calcite-type LuBO3: calculated and measured properties

Lattice constant a. Calculations give 4.921 Å with PBEsol, 4.927 Å with r2SCAN and 4.921 Å with PBE. Measurements give 4.91 Å (calcite, 298 K), 4.914 Å (powder diffraction), 4.913 Å (calcite type) and 4.915 Å (calcite).

Volume. Calculations give 11.26 Å³/atom with AM05, 11.33 Å³/atom with CHGNet 0.3.0 (machine-learned potential), 11.24 Å³/atom with PBEsol, 11.41 Å³/atom with PBE+D3(BJ), 11.36 Å³/atom with PBE0, 11.28 Å³/atom with vdW-DF-cx, 11.12 Å³/atom with SCAN+rVV10, 11.59 Å³/atom with PET-OMAD-S (machine-learned potential), 11.39 Å³/atom with MS1, 11.27 Å³/atom with r2SCAN, 10.88 Å³/atom with LDA, 11.23 Å³/atom with MS2, 11.6 Å³/atom with PBE and 11.37 Å³/atom with HSE06. In the lab it is 11.31 Å³/atom (diffraction).

Thermal expansion at 300 K. Calculations give 10.48 10⁻⁶/K with PET-OMAD-S (machine-learned potential), 2.225 10⁻⁶/K with PBEsol, 3.5 10⁻⁶/K with PBEsol, quasi-harmonic to first order, 3.6 10⁻⁶/K with PBEsol, fully quasi-harmonic, 2.47 10⁻⁶/K with r2SCAN and 3.5 10⁻⁶/K with r2SCAN, quasi-harmonic to first order. Experiment gives 1.5 10⁻⁶/K (calcite, along a).

Lattice constant c. Calculations give 16.17 Å with r2SCAN, 16.08 Å with PBEsol and 16.2 Å with PBE. Measurements give 16.212 Å (diffraction) and 16.214 Å (calcite type).